Computed values

At the r²SCAN level, InGaZnO4 in R3m shows a theoretical widest DOS gap near the Fermi level EF of 1.766 eV and a theoretical HOMO-LUMO gap of 1.766 eV. As measured, InGaZnO4 (R-3m) has a band gap of 3.27 eV (powder, optical gap).

According to PBE, KH2N in P2_1/m has a theoretical widest DOS gap near the Fermi level EF of 2.078 eV and a theoretical HOMO-LUMO gap of 2.078 eV.

According to WC, Li2MgSi in P-43m has a theoretical widest DOS gap near the Fermi level EF of 0.214 eV and a theoretical HOMO-LUMO gap of 0.214 eV.

According to HSE06, a neutral S vacancy in a sheet of HfS2 (36-atom cell) (remark: doubtful: the step to a band edge, which was taken from another method's bands, may not hold here) has a theoretical widest DOS gap near the Fermi level EF of 2.103 eV and a theoretical HOMO-LUMO gap of 0.181 eV.

According to BLYP, an As-for-S substitution (site 1 of 5) in Zn6S5Se in P3m1 (20% As doping) has a theoretical widest DOS gap near the Fermi level EF of 0.378 eV and a theoretical HOMO-LUMO gap of 0.000 eV.

According to LDA, a Mg-for-Al substitution (site 2 of 2) in In3GaAl2N6 in Cm (1-in-6 replacement) has a theoretical widest DOS gap near the Fermi level EF of 1.087 eV and a theoretical HOMO-LUMO gap of 0.000 eV.

According to PBE0@PBE, cristobalite-like boron phosphate has a theoretical widest DOS gap near the Fermi level EF of 10.35 eV and a theoretical HOMO-LUMO gap of 10.35 eV.

At the r²SCAN level, chalcopyrite CdSiAs2 in I-42d shows a theoretical widest DOS gap near the Fermi level EF of 1.080 eV and a theoretical HOMO-LUMO gap of 1.080 eV. When CdSiAs2 (I-42d) is measured, the band gap is 1.6 eV.

According to HSE06, a neutral interstitial Li atom in InGaAl2P4 in P3m1 (supercell of 32 atoms) has a theoretical widest DOS gap near the Fermi level EF of 2.081 eV and a theoretical HOMO-LUMO gap of 0.000 eV.

At the HSE06 level, HfTiO4 (hafnium titanate) in Pmc2_1 shows a theoretical widest DOS gap near the Fermi level EF of 4.322 eV and a theoretical HOMO-LUMO gap of 4.322 eV. As measured, HfTiO4 (orthorhombic, Pbcn) has an optical gap of 3.42 eV (film, annealed, indirect allowed transition, XPS Hf:Ti 0.38:0.62, optical absorption).

At the LDA level, a neutral O vacancy in α-cristobalite SiO2 in P43212 (24-atom cell) shows a theoretical widest DOS gap near the Fermi level EF of 5.448 eV and a theoretical HOMO-LUMO gap of 5.448 eV. In experiments on undoped SiO2 (quartz, P3121), the band gap is 9.0 eV (approximate).

At the PBE level, a neutral Mn vacancy defect in CdMnS2 in R3m (supercell of 28 atoms) shows a theoretical widest DOS gap near the Fermi level EF of 0.495 eV and a theoretical HOMO-LUMO gap of 0.000 eV. Experimentally, undoped Mn0.5Cd0.5S (alloy) has an optical gap of 2.24 eV (powder, direct-gap plot, (αhν)^2, diffuse reflectance Tauc plot).

According to revPBE+D3, a neutral Al vacancy defect (site 2 of 3) in In2GaAl3N6 in Cm (supercell of 36 atoms) has a theoretical widest DOS gap near the Fermi level EF of 0.989 eV and a theoretical HOMO-LUMO gap of 0.067 eV.

At the LDA level, B2NP in R3m shows a theoretical widest DOS gap near the Fermi level EF of 0.208 eV and a theoretical HOMO-LUMO gap of 0.208 eV.

At the LDA level, InAl3O6 in R3 shows a theoretical widest DOS gap near the Fermi level EF of 3.671 eV and a theoretical HOMO-LUMO gap of 3.671 eV.

According to HSE06, TiS3 (titanium trisulfide) in P2_1/m has a theoretical widest DOS gap near the Fermi level EF of 1.066 eV and a theoretical HOMO-LUMO gap of 1.066 eV. In experiments on it, the band gap is 0.9 eV (77 K, photocurrent spectroscopy).

At the PBE level, neutral Fe on the La site in La2FeAlO6 in R-3 (supercell of 40 atoms) (remark: not the ground state; doubtful) shows a theoretical widest DOS gap near the Fermi level EF of 0.379 eV and a theoretical HOMO-LUMO gap of 0.379 eV.

According to r²SCAN, a F-for-O substitution (site 1 of 2) in SnSiO4 in C222_1 (1-in-16 replacement) has a theoretical widest DOS gap near the Fermi level EF of 1.638 eV and a theoretical HOMO-LUMO gap of 1.160 eV.

According to HSE06, a Ta-for-Zr substitution in ZrSe2 (zirconium diselenide) in P2_1/c (12.5% Ta doping) (remark: doubtful) has a theoretical widest DOS gap near the Fermi level EF of 0.469 eV. When undoped ZrSe2 (P-3m1) is measured, the band gap is 1.18 eV.

At the r²SCAN level, a Si-for-Ge substitution in Mg2TiGeO6 in R3 (1-in-4 replacement) shows a theoretical widest DOS gap near the Fermi level EF of 3.777 eV and a theoretical HOMO-LUMO gap of 3.777 eV.

At the r²SCAN level, P substituting for O in a sheet of SnO2 (7.14% P) shows a theoretical widest DOS gap near the Fermi level EF of 1.646 eV and a theoretical HOMO-LUMO gap of 0.801 eV.

At the HSE06 level, a neutral N vacancy defect (site 3 of 4) in InGa3N4 in P3m1 (supercell of 32 atoms) shows a theoretical widest DOS gap near the Fermi level EF of 1.277 eV and a theoretical HOMO-LUMO gap of 0.000 eV. In the lab, InGa3N4 (alloy, P63mc) shows a band gap of 2.55 eV (film, 105 nm, 295 K, optical transmission).

According to HSE06@PBE, a neutral Sr vacancy defect in Sr2NCl (strontium nitride chloride) in R-3m (biaxially strained by +1% in the (0001) plane, cell of 28 atoms) has a theoretical widest DOS gap near the Fermi level EF of 1.984 eV, a theoretical HOMO-LUMO gap of 0.842 eV, a total spin moment ms of the cell of 2 μ_B and a largest on-site spin moment of 0.185 μ_B.

According to LDA, PbSO3 in P21/m has a theoretical widest DOS gap near the Fermi level EF of 3.166 eV and a theoretical HOMO-LUMO gap of 3.166 eV.

At the HSE06 level, a Mg-for-Zn substitution in gahnite (zinc aluminate) (1-in-4 replacement) shows a theoretical widest DOS gap near the Fermi level EF of 6.397 eV and a theoretical HOMO-LUMO gap of 6.397 eV.

At the HSE06@PBE level, neutral interstitial P in Y2H6P3F3 in P321 (supercell of 42 atoms) shows a theoretical widest DOS gap near the Fermi level EF of 2.202 eV, a theoretical HOMO-LUMO gap of 1.349 eV, a total spin moment ms of the cell of 1 μ_B and a largest on-site spin moment of 0.190 μ_B.

According to HSE06, a neutral interstitial N atom in MnS (manganese(II) sulfide) in I-4m2 (supercell of 32 atoms) (remark: doubtful) has a theoretical widest DOS gap near the Fermi level EF of 0.833 eV.

According to HSEsol, a vanadium-for-Ti substitution in anatase (titanium dioxide) (25% V-doped, under +0.75% (001) epitaxial strain) (remark: doubtful) has a theoretical widest DOS gap near the Fermi level EF of 2.369 eV. In the lab, undoped TiO2 (anatase, I41/amd) shows a band gap of 3.2 eV (bulk value).

According to PBE+D3, Ge3Si3N8 in R3 has a theoretical widest DOS gap near the Fermi level EF of 3.126 eV and a theoretical HOMO-LUMO gap of 3.126 eV.

According to PBEsol, a neutral N vacancy (site 4 of 4) in Si2GeN4 in P21/m (28-atom cell) has a theoretical widest DOS gap near the Fermi level EF of 1.203 eV and a theoretical HOMO-LUMO gap of 0.000 eV.

According to HSEsol, Y2O2Se (yttrium oxyselenide) in P-3m1 has a theoretical widest DOS gap near the Fermi level EF of 3.087 eV and a theoretical HOMO-LUMO gap of 3.087 eV.

According to r²SCAN+rVV10, neutral As on the N site in B2NAs in P-4m2 (supercell of 32 atoms) has a theoretical widest DOS gap near the Fermi level EF of 0.375 eV and a theoretical HOMO-LUMO gap of 0.375 eV.